r²SCAN predicts that Cr4InAuS8 in F-43m (remark: without LO-TO splitting) has a highest zone-center phonon of 390 cm-1.

r²SCAN+U gives Fe2Ba3O8 in C2/m (remark: has imaginary modes; without LO-TO splitting) a highest zone-center phonon of 775 cm-1.

r²SCAN gives Gd2GeB2O8 in Pbcn (remark: without LO-TO splitting) a highest zone-center phonon of 1146 cm-1.

r²SCAN predicts that AuLaO3 in Pbcm (remark: without LO-TO splitting) has a highest zone-center phonon of 664 cm-1.

r²SCAN gives CoNbB2 in Pnma (remark: without LO-TO splitting) a highest zone-center phonon of 758 cm-1.

r²SCAN+rVV10 gives TbTlSe2 in R-3m (remark: without LO-TO splitting) a highest zone-center phonon of 166 cm-1.

r²SCAN gives MoAg3O3F3 in R3 (remark: without LO-TO splitting) a highest zone-center phonon of 853 cm-1.

r²SCAN predicts that YScS3 in Pnma (remark: without LO-TO splitting) has a highest zone-center phonon of 359 cm-1.

r²SCAN gives NaInP2O7 in P21/c (remark: without LO-TO splitting) a highest zone-center phonon of 1249 cm-1.

r²SCAN gives LiSr4B3N6 in Im-3m (remark: has imaginary modes; without LO-TO splitting) a highest zone-center phonon of 1699 cm-1.

r²SCAN+rVV10 predicts that AlTe in R3m (remark: without LO-TO splitting) has a highest zone-center phonon of 438 cm-1.

As measured, KF (Fm-3m) has a highest zone-centre phonon of 185.8 cm⁻¹. r²SCAN gives KF in Fm-3m (remark: without LO-TO splitting) a highest zone-center phonon of 193 cm-1.

r²SCAN predicts that SmLi3Sb2 in P-3m1 (remark: without LO-TO splitting) has a highest zone-center phonon of 387 cm-1.

r²SCAN predicts that L12 Pt3Er (remark: without LO-TO splitting) has a highest zone-center phonon of 165 cm-1.

r²SCAN predicts that Ta6Th2O19 in P63/mcm (remark: has imaginary modes; without LO-TO splitting) has a highest zone-center phonon of 984 cm-1.

r²SCAN predicts that η-carbide Ni3W3C (remark: without LO-TO splitting) has a highest zone-center phonon of 631 cm-1.

Experiment gives Bi12SiO20 (I23) a highest zone-centre phonon of 827 cm⁻¹ (single crystal, low-temperature Raman scattering). r²SCAN gives sillenite-type Bi12SiO20 (remark: without LO-TO splitting) a highest zone-center phonon of 835 cm-1.

r²SCAN gives ZrSr4N4 in P-1 (remark: without LO-TO splitting) a highest zone-center phonon of 662 cm-1.

r²SCAN predicts that Li4TeO5 in P-1 (remark: without LO-TO splitting) has a highest zone-center phonon of 744 cm-1.

r²SCAN gives Nb2BaF11 in Ibam (remark: has imaginary modes; without LO-TO splitting) a highest zone-center phonon of 636 cm-1.

r²SCAN predicts that CsF2 in I4/mmm (remark: without LO-TO splitting) has a highest zone-center phonon of 422 cm-1.

r²SCAN gives InCu2F6 in Pnnm (remark: without LO-TO splitting) a highest zone-center phonon of 506 cm-1.

r²SCAN gives SnTa3S6 in P63/mcm (remark: without LO-TO splitting) a highest zone-center phonon of 379 cm-1.

r²SCAN gives Sc2SiS in R-3m (remark: without LO-TO splitting) a highest zone-center phonon of 376 cm-1.

r²SCAN+rVV10 gives CaI2·2H2O in C2/m (remark: without LO-TO splitting) a highest zone-center phonon of 3613 cm-1.

r²SCAN predicts that Bi2OS2 in Cmc21 (remark: without LO-TO splitting) has a highest zone-center phonon of 466 cm-1.

r²SCAN predicts that ZrHfON2 in I4mm (remark: without LO-TO splitting) has a highest zone-center phonon of 777 cm-1.

r²SCAN gives TaO2 in I41/a (remark: without LO-TO splitting) a highest zone-center phonon of 778 cm-1.

r²SCAN gives Mo2AgYO8 in P-1 (remark: has imaginary modes; without LO-TO splitting) a highest zone-center phonon of 893 cm-1.

r²SCAN gives Ga2GeS in I-42d (remark: without LO-TO splitting) a highest zone-center phonon of 299 cm-1.

r²SCAN+U predicts that NiP2TeO8 in P21/m (remark: has imaginary modes; without LO-TO splitting) has a highest zone-center phonon of 1261 cm-1.

r²SCAN gives Na2BaMgP2O8 in P-3 (remark: without LO-TO splitting) a highest zone-center phonon of 1119 cm-1.